Calculated properties

Within PET-OMat-S+D3(BJ) (machine-learned potential), MoSeTe (R3m, #160) is found to have a Hill-averaged shear modulus G_H of 35.99 GPa, a modulus of elasticity (Hill average) of 89.50 GPa, a c11 of 167.1 GPa, a c12 of 32.74 GPa, a c13 of 21.84 GPa and a c33 of 75.82 GPa.

Mg2TeS (P4/mmm) was studied in SevenNet-l3i5 (machine-learned potential), where its Hill-averaged shear modulus G_H equals 31.03 GPa, its modulus of elasticity (Hill average) equals 78.41 GPa, its c11 equals 98.87 GPa, its c12 equals 34.09 GPa, its c13 equals 32.43 GPa and its c33 equals 101.3 GPa.

In experiments on ZnS (P63mc), the shear modulus is 33.3 GPa (single crystal), the Young's modulus is 87.3 GPa (single crystal), the C11 is 122 GPa (single crystal, ultrasonic), the C12 is 59 GPa (single crystal, ultrasonic), the C13 is 50.9 GPa and the C33 is 140.8 GPa. hexagonal ZnS was studied in SevenNet-0 (machine-learned potential), where its Hill-averaged shear modulus G_H equals 30.51 GPa, its modulus of elasticity (Hill average) equals 79.89 GPa, its c11 equals 114.7 GPa, its c12 equals 53.75 GPa, its c13 equals 42.86 GPa and its c33 equals 120.0 GPa.

In the lab, Fe3Si (Fm-3m) shows a shear modulus of 88 GPa (experimental value quoted from Rausch and Kayser) and a Young's modulus of 203.07 GPa. Within PBEsol, Fe3Si (Pm-3m) (remark: doubtful) is found to have a Hill-averaged shear modulus G_H of 69.87 GPa, a modulus of elasticity (Hill average) of 188.6 GPa and a polycrystalline Poisson's ratio ν (Hill average) of 0.350.

TiWAl2Co2 (Pm, #6) was studied in PET-OMat-S (machine-learned potential), where its Hill-averaged shear modulus G_H equals 110.0 GPa, its modulus of elasticity (Hill average) equals 270.6 GPa, its largest normal-mode wavenumber at the simulation cell's Brillouin-zone center equals 568.6 cm^-1 and its ΔE relative to the Imm2 configuration equals 27.22 meV/atom.

Fe2Mn (P-3m1) was studied in MEAM (force field) (remark: not the ground state), where its Hill-averaged shear modulus G_H equals 41.01 GPa, its modulus of elasticity (Hill average) equals 113.3 GPa, its c11 equals 238.7 GPa, its c12 equals 129.1 GPa, its c13 equals 110.7 GPa and its c33 equals 257.7 GPa.

InAlAsSb (P3m1, #156) was studied in PBEsol, where its Hill-averaged shear modulus G_H equals 26.50 GPa, its modulus of elasticity (Hill average) equals 68.39 GPa, its c11 equals 93.01 GPa, its c12 equals 39.17 GPa, its c13 equals 28.35 GPa and its c33 equals 111.5 GPa.

In2B2P3Sb (Amm2) was studied in PET-OMat-S (machine-learned potential) (remark: doubtful: it relaxed to a cell whose proportions differ from the given one's by over 8%), where its Hill-averaged shear modulus G_H equals 16.34 GPa, its modulus of elasticity (Hill average) equals 45.64 GPa, its polycrystalline Poisson's ratio ν (Hill average) equals 0.397, its polycrystalline longitudinal elastic wave velocity v_l equals 4.425 km/s, its shear sound speed (polycrystalline) equals 1.832 km/s and its elastic-constant Debye temperature T_D equals 227.9 K.

Within GFN1-xTB (tight binding), Ga3P2As (P3m1) is found to have a Hill-averaged shear modulus G_H of 35.78 GPa, a modulus of elasticity (Hill average) of 90.66 GPa, a c11 of 118.3 GPa, a c12 of 42.08 GPa, a c13 of 34.51 GPa and a c33 of 125.0 GPa.

Within SevenNet-l3i5 (machine-learned potential), RuIrCuAg (P4mm, #99) is found to have a Hill-averaged shear modulus G_H of 64.67 GPa, a modulus of elasticity (Hill average) of 174.5 GPa, a c11 of 324.5 GPa, a c12 of 122.0 GPa, a c13 of 157.6 GPa and a c33 of 227.8 GPa.

Within MACE-MPA-0 (machine-learned potential), CuAgTa2O6 (R32) is found to have a Hill-averaged shear modulus G_H of 74.14 GPa, a modulus of elasticity (Hill average) of 196.2 GPa, a polycrystalline Poisson's ratio ν (Hill average) of 0.323, a polycrystalline longitudinal elastic wave velocity v_l of 5.689 km/s, a shear sound speed (polycrystalline) of 2.907 km/s and an elastic-constant Debye temperature T_D of 424.6 K.

PdSb2 (C2/c, #15) was studied in PET-OMat-S (machine-learned potential), where its Hill-averaged shear modulus G_H equals 18.06 GPa, its modulus of elasticity (Hill average) equals 47.28 GPa, its polycrystalline Poisson's ratio ν (Hill average) equals 0.309, its polycrystalline longitudinal elastic wave velocity v_l equals 2.997 km/s, its shear sound speed (polycrystalline) equals 1.575 km/s and its elastic-constant Debye temperature T_D equals 175.6 K.